DFT results

- Mn4Ga4AlIn3 [Imm2]: DFT (r2SCAN) (remark: not the ground state; doubtful) atomic volume 19 Å³/atom
- LaZr8 [I4/mmm]: r2SCAN+SOC atomic volume 24 Å³/atom
- CoSiGe [F-43m]: PET-OMat-S (machine-learned potential) atomic volume 14 Å³/atom
- NbRh4Al5 [P4/mmm]: DFT-PBEsol atomic volume 14 Å³/atom
- BaCdCr2O8 [I-4m2]: DFT (r2SCAN) atomic volume 15 Å³/atom
- Sc4FeCoSi2Ge2 [Cm]: DFT (r2SCAN) atomic volume 16 Å³/atom
- BaPtGa3 [I4mm]: DFT (r2SCAN) atomic volume 22 Å³/atom
- In3GaP3Sb [Amm2]: DFT (LDA) atomic volume 25 Å³/atom
- PbCl2F [I4/mmm]: PET-MAD-S 1.6 (machine-learned potential) atomic volume 33 Å³/atom
- HfTeHI [R3m]: r2SCAN+D3(BJ) atomic volume 23 Å³/atom
- MgCd2STe2 [Cm]: PET-MAD-S 1.6 (machine-learned potential) atomic volume 31 Å³/atom
- HfZrNiSi3 [Pm]: DFT (r2SCAN) atomic volume 16 Å³/atom
- V2PtNi8 [C2/m]: DFT-PBEsol atomic volume 11 Å³/atom
- Zn2PBr [I-42d]: mBEEF atomic volume 24 Å³/atom
- Ru2Co3 [Immm]: DFT-PBEsol atomic volume 12 Å³/atom
- Zr4BTe4 [C2/m]: PET-OMAD-S (machine-learned potential) atomic volume 23 Å³/atom
- MgGaAlS3Te [P1]: DFT-PBEsol atomic volume 24 Å³/atom
- La2Pt2GaGe5 [Amm2]: SevenNet-l3i5 (machine-learned potential) atomic volume 21 Å³/atom
- KPbF2Br [Cmcm]: DFT (r2SCAN) atomic volume 23 Å³/atom
- MgS2C2O6F6 [R-3]: r2SCAN+D3(BJ) atomic volume 13 Å³/atom
- Ba3SrPd2Au [R3m]: DFT (r2SCAN) atomic volume 33 Å³/atom
- BaAu3TlIn2 [Pm]: SevenNet-l3i5 (machine-learned potential) atomic volume 26 Å³/atom
- Rb2NaMnO4 [P21/m]: DFT-PBEsol atomic volume 17 Å³/atom; vs measured: volume = 17.55 Å³/atom (293 K, diffraction)
- Sn2NiF6 [P-3]: DFT (r2SCAN) atomic volume 15 Å³/atom
- HfPt4S2Se8 [Cm]: r2SCAN+D3(BJ) atomic volume 22 Å³/atom
- NiPt3S4 [Fmmm]: DFT (r2SCAN) atomic volume 18 Å³/atom
- Ta2Co3Ni3Al4 [I4/mmm]: MACE-MPA-0 (machine-learned potential) atomic volume 13 Å³/atom
- Co2Pt3Mn4 [C2/m]: MACE-MPA-0 (machine-learned potential) atomic volume 14 Å³/atom
- Pt3RhAl4 [Im-3m]: SCAN atomic volume 14 Å³/atom
- Ru3NiCu3 [Fmm2]: SevenNet-0 (machine-learned potential) atomic volume 13 Å³/atom
- TaMoAs2 [P-3m1]: DFT-PBEsol atomic volume 16 Å³/atom
- Rh3Ni [Pm-3m]: PET-OMat-S (machine-learned potential) atomic volume 13 Å³/atom